| crystal | space group | case | functional | remark | result | measured |
|---|---|---|---|---|---|---|
| IrRu2W | P4/mmm | - | BEEF-vdW | - | in-plane ρ0 × λ (⊥ c) 7.513 10⁻¹⁶ Ω m²; ρλ product along [001] 7.918 10⁻¹⁶ Ω m² | - |
| SnHgK2Se4 | I-42m | +1.5% isotropic strain within the (001) plane | HSE | - | cell volume per atom 30.4 Å^3/atom | unstrained SnHgK2Se4 (I-42m): volume = 28.27 Å³/atom (diffraction) |
| AlIn2ScN4 | R-3m | (0001) plane strained biaxially by +3.6%, remaining dimensions unchanged | LDA | - | strain energy Es 43.14 meV per atom; average in-plane stress (tensile positive) 16.52 GPa | - |
| RbKMgGeO4 | I-4 | - | r²SCAN | - | direction-averaged hole mass mh (harmonic mean) 2.789 m_e; largest normal-mode wavenumber at the simulation cell's Brillouin-zone center 804.0 cm^-1; mixing energy relative to K2MgGeO4 and Rb2MgGeO4 in the I-4 structure 11.34 meV per atom | - |
| AlZnTa2 | Amm2 | (001) plane strained biaxially by +3%, remaining dimensions unchanged | HSEsol | - | density of electronic states g(E) within roughly 0.2 eV on either side of the Fermi level 0.353 states/eV per atom; Fermi-surface average of vF 4.765 10⁵ m/s; strain energy Es 37.57 meV per atom; average in-plane stress (tensile positive) 11.72 GPa | - |
| Y2N | R-3m | - | r2SCAN+SOC | - | density of electronic states g(E) within roughly 0.2 eV on either side of the Fermi level 0.892 states/eV per atom | - |
| PtW | P4/nmm | - | r²SCAN | - | in-plane ρ0 × λ (⊥ c) 7.455 10⁻¹⁶ Ω m²; ρλ product along [001] 21.90 10⁻¹⁶ Ω m² | - |
| orthorhombic WP | - | +1% isotropic strain within the (010) plane | r²SCAN | - | lowest zone-center optical phonon frequency (negative if imaginary) 118.6 cm^-1 | - |
| HfTiTe6 | Pm | - | HSE06+D3(BJ) | - | ΔEf -0.69 eV/atom | - |
| Ca3BAsO3 | P6_3/mmc | - | LDA | - | computed direct gap Eg,dir 2.465 eV | - |
| ZnAgMg | P-6m2 | - | PET-MAD-S 1.6 (machine-learned potential) | - | lowest zone-center optical phonon frequency (negative if imaginary) 82.23 cm^-1 | - |
| RhRbTe2 | R-3m | - | GGA-PBEsol | - | direction-averaged hole mass mh (harmonic mean) 0.556 m_e; Voigt–Reuss–Hill shear modulus 23.91 GPa; Young's modulus (Voigt–Reuss–Hill average) 60.98 GPa; C11 101.5 GPa; C12 31.83 GPa | - |
| VCo | P21/m | - | CHGNet 0.3.0 (machine-learned potential) | without LO-TO splitting | highest-frequency Γ mode without LO–TO splitting 229 cm^-1 | - |
| Sn3TeS3Se2 | Cm | - | rVV10 | - | ΔEf -0.32 eV/atom | - |
| Pb2Hg2Se3Te | P3m1 | - | HSE | - | computed band gap 0.64 eV | - |
| CuCaSb | P6_3/mmc | - | HSE | - | cell volume per atom 23.6 Å^3/atom | volume = 23.29 Å³/atom (diffraction) |
| SrLaAu2P2 | P-3m1 | - | vdW-DF3-opt2 | - | density of electronic states g(E) within roughly 0.2 eV on either side of the Fermi level 0.374 states/eV per atom | - |
| ordered Ta2.5Nb0.5C2 | P4/m | - | r²SCAN | without LO-TO splitting | highest-frequency Γ mode without LO–TO splitting 562 cm^-1 | - |
| TiAs2O6F2 | P-3m1 | with the lattice vectors of HfAs2O6F2 | HSE06+D3 | without LO-TO splitting | highest-frequency Γ mode without LO–TO splitting 1000 cm^-1 | - |
| MnHgBeTe3 | Imm2 | - | MACE-MPA-0 (machine-learned potential) | not the ground state | lowest zone-center optical phonon frequency (negative if imaginary) 29.03 cm^-1 | - |
| ordered In0.25Al0.75Sb | Pmm2 | - | r²SCAN | - | static dielectric constant 12.6 | - |
| chalcopyrite InAgS2 | - | - | HISS | - | cell volume per atom 24.5 Å^3/atom | volume = 24.16 Å³/atom (diffraction) |
| NiRh2AlC | P4/mmm | - | HSE | without LO-TO splitting | highest-frequency Γ mode without LO–TO splitting 513 cm^-1 | - |
| Au4ScY | C2/m | - | HSE | - | ΔEf -0.88 eV/atom | - |